First-principles data

Cs2Te3 (Cmc21) was studied in r²SCAN+rVV10, where its volume equals 44.6 A^3/atom.

CsLuS2 (cesium lutetium sulfide) (P6_3/mmc, No. 194) was studied in DFT (r2SCAN) (remark: without LO-TO splitting), where its highest optical phonon frequency at Γ equals 289 cm-1.

HgBrCl (Cmc21) was studied in r²SCAN+D4, where its crystal density equals 5.70 g/cm^3 and its formation energy ΔEcp relative to the most competing phases equals 5 meV atom⁻¹. Experimentally, HgBrCl (phase not stated) has a density of 5.72 g/cm³.

ordered Ga0.5Al1.5O3 (Pmn2_1, No. 31) was studied in DFT (r2SCAN), where its volume equals 9.6 A^3/atom.

VMnFe2 intermetallic (Fm-3m, No. 225) was studied in DFT (PBE), where its crystal density equals 7.73 g/cm^3, its crystal binding energy relative to isolated atoms equals 4.84 eV atom⁻¹ and its N(EF) equals 0.94 per eV per atom.

Within r²SCAN+rVV10, MoBr2Cl (Pmmn, No. 59) is found to have a volume of 27.4 A^3/atom.

Within DFT (r2SCAN), FeCo3AlSi (iron cobalt aluminum silicide) (P3m1, No. 156) is found to have a computed bandgap of 0.00 eV.

CsBiO2 (Pbcm) was studied in r²SCAN+rVV10, where its formation energy equals -1.46 eV atom⁻¹.

Within DFT (r2SCAN), CdGeO3 perovskite (Pnma) is found to have a volume of 10.3 A^3/atom. Experiment gives CdGeO3 (C2/c) a volume of 12.98 Å³/atom (diffraction).

Within DFT (PBE), KLaS2 (potassium lanthanum sulfide) (P3m1, No. 156) is found to have a formation energy of -1.91 eV atom⁻¹.

La2LuAlO6 (lanthanum lutetium aluminum oxide) (P2_1/c, No. 14) (spin polarisation off) was studied in DFT (r2SCAN), where its formation energy equals -3.65 eV atom⁻¹.

ZnSO4 (I-4, No. 82) was studied in DFT (PBE), where its net magnetization equals 0.00 μB/atom.

Ba3Cd2Sb2Te2 (R-3m, No. 166) was studied in r²SCAN+rVV10, where its volume equals 36.9 A^3/atom.

Within DFT (r2SCAN), LaPtAu intermetallic (F-43m, No. 216) is found to have a net magnetization of 0.00 μB/atom.

Within DFT (r2SCAN), Co2Al3V5O20 (Cmcm) (element: Li) is found to have an average binding energy Eb of Li in the voids of the host lattice of 3.04 eV atom⁻¹, an average lithium insertion voltage of 3.04 V, a volume expansion upon Li insertion of 4.3 %, a lithium atoms accommodated per host formula unit of 1 and an energy above the convex hull of competing phases when fully loaded with lithium of 37 meV atom⁻¹.

Within DFT (PBE), BaCdS2 (barium cadmium sulfide) (Pnma, No. 62) is found to have a crystal density of 4.69 g/cm^3, a formation energy ΔEcp relative to the most competing phases of 20 meV atom⁻¹ and a crystal binding energy relative to isolated atoms of 3.57 eV atom⁻¹.

Within hybrid DFT (HSE06), MnCl2 (manganese chloride) (Pnnm, No. 58) is found to have a volume of 22.8 A^3/atom.

Within DD-RSH-CAM with spin-orbit coupling, ordered BeIn0.75Al1.25S4 (R-3m, No. 166) is found to have a computed difference between the lowest direct and fundamental band gaps (E_dir − Eg) in DD-RSH-CAM of 0.04 eV.

Within hybrid DFT (HSE06), ordered CsSn0.5Si0.5I3 (I4/m, No. 87) is found to have a computed direct band gap of 0.19 eV.

Within DFT (r2SCAN), Re2Be4C3 (rhenium beryllium carbide) (P6_3/mmc, No. 194) is found to have a net magnetization of 0.00 μB/atom.

Within DFT (PBE), Sc3CoC4H (Immm) is found to have a volume of 10.0 A^3/atom.

Within a test of r²SCAN+rVV10's magnetic order (no splitting calculated), TlCuMn2Te3 (thallium copper manganese telluride) (Amm2, No. 38) is found to have a HSE06 mean altermagnetic band splitting of 0.000 eV.

Within DFT (r2SCAN), AsP3 (R3, No. 146) is found to have a computed direct band gap of 1.67 eV.

Within DFT (r2SCAN), Ag3BCl6 (C2/m, No. 12) is found to have a formation energy of -0.81 eV atom⁻¹.

AgBaF4 (silver barium fluoride) (I4/mcm, No. 140) was studied in DFT (r2SCAN), where its crystal density equals 5.03 g/cm^3, its formation energy ΔEcp relative to the most competing phases equals -9 meV atom⁻¹ and its crystal binding energy relative to isolated atoms equals 4.17 eV atom⁻¹.

FeNbO4 (iron niobium oxide) (Pnc2, No. 30) was studied in DFT (r2SCAN), where its crystal density equals 5.41 g/cm^3, its formation energy ΔEcp relative to the most competing phases equals 10 meV atom⁻¹ and its crystal binding energy relative to isolated atoms equals 6.12 eV atom⁻¹.

CrPS (P2_13, No. 198) was studied in DFT (PBE), where its crystal density equals 3.92 g/cm^3, its formation energy ΔEcp relative to the most competing phases equals 133 meV atom⁻¹ and its crystal binding energy relative to isolated atoms equals 3.99 eV atom⁻¹.

Within hybrid DFT (HSE06), La3ThPSe5 (P21/m) is found to have a computed bandgap of 0.71 eV.

Within hybrid DFT (HSE06), Li2YScO4 (lithium yttrium scandium oxide) (P4_122, No. 91) is found to have a computed bandgap of 6.04 eV.

Within r²SCAN+U, Ra3Fe4MoO12 (radium iron molybdenum oxide) (C2, No. 5) is found to have a net magnetization of 0.00 μB/atom.

Within DFT (PBE), Ti2CN (R-3m, No. 166) is found to have a volume of 9.9 A^3/atom.

Within r²SCAN+U, LiV3O4 (lithium vanadium oxide) (Pm-3m, No. 221) is found to have a net magnetization of 0.00 μB/atom.